Calculations on K6ZnSe4 in P63mc with r2SCAN yield a calculated smallest direct gap of 2.112 eV.
As measured, MgZnO2 (alloy, P63mc) has a band gap of 4.5 eV (film). Calculations on MgZnO2 in #160 (at a pressure of 8 GPa) with HSE06@PBE yield a calculated smallest direct gap of 3.651 eV.
With HSE06@PBE, we obtain for Li2TaSbO6 in R3 (+1.5% shear strain between [0001] and [11-20]) a calculated smallest direct gap of 5.314 eV.
With PBE0@PBE, we obtain for GaAl2P3 in #119 (+2% biaxial strain parallel to (100)) a calculated smallest direct gap of 3.140 eV.
Calculations on HfSnO4 in #164 with HSE06@PBE yield a calculated smallest direct gap of 3.806 eV.
Calculations on Al3B5N8 in Pmm2 (at 4 GPa) with PBE yield a calculated smallest direct gap of 2.764 eV.
With PBE, we obtain for Ga2Al4AsPSb4 in #156 (remark: doubtful: the gap is so narrow that the bands may be crossed or inverted) a calculated smallest direct gap of 0.084 eV.
With PBEsol0, we obtain for ScAsO4 in #82 a calculated smallest direct gap of 7.301 eV.
With PBEsol, we obtain for La2YTaO7 in #65 (at a pressure of 7.5 GPa) a calculated smallest direct gap of 3.087 eV.
Calculations on rhombohedral Al4C3 in R-3m (+4.5% biaxial strain in the (11-20) plane, other dimensions held) with PBE yield a calculated smallest direct gap of 1.717 eV.
Calculations on K3TeF in #221 (+2.4% biaxial strain parallel to (001)) with GW (G0W0@LDA) yield a calculated smallest direct gap of 3.709 eV.
With GW (G0W0@PBE), we obtain for Li2HfMoO6 in R3 (+1.6% biaxial strain in the (0001) plane) a calculated smallest direct gap of 4.995 eV.